Calculated properties

* monoclinic In₂LuTe₂S₂ (space group Cm): GGA-PBEsol volume 26.9 Å3/atom
* trigonal AlSiCN (space group P3m1): PET-OMat-S (machine-learned potential) volume 10.6 Å3/atom
* orthorhombic PdV₅ (space group Cmmm): MACE-MPA-0 (machine-learned potential) volume 13.6 Å3/atom
* rhombohedral BiIn₂Se (space group R-3m): GGA-PBEsol volume 27.1 Å3/atom
* trigonal HfSTe (space group P3m1): DFT-LDA volume 24.6 Å3/atom
* tetragonal GeSiC₂ (space group P-4m2), under biaxial strain of -1.2% in the (001) plane: GFN1-xTB (tight binding) volume 11.6 Å3/atom
* cubic Cu₃As (space group Pm-3m): BLYP volume 25.1 Å3/atom; vs experimental value: Cu3As (P-3c1): volume 13.48 Å³/atom (diffraction)
* monoclinic GeSH₂ (space group Cm): vdW-DF3-opt2 volume 19.1 Å3/atom
* tetragonal AlPt₂Mg (space group P4/mmm): GGA-PBEsol volume 14.9 Å3/atom
* NaCl, under biaxial strain of +1.6% in the (110) plane: GGA-PBEsol volume 22.5 Å3/atom; vs experimental value: unstrained NaCl (Fm-3m): volume 22.42 Å³/atom (295 K, diffraction)
* AgZnAlTe3 (space group P1): GGA-PBEsol volume 29.3 Å3/atom
* tetragonal HfScY (space group I4mm): r²SCAN volume 26.2 Å3/atom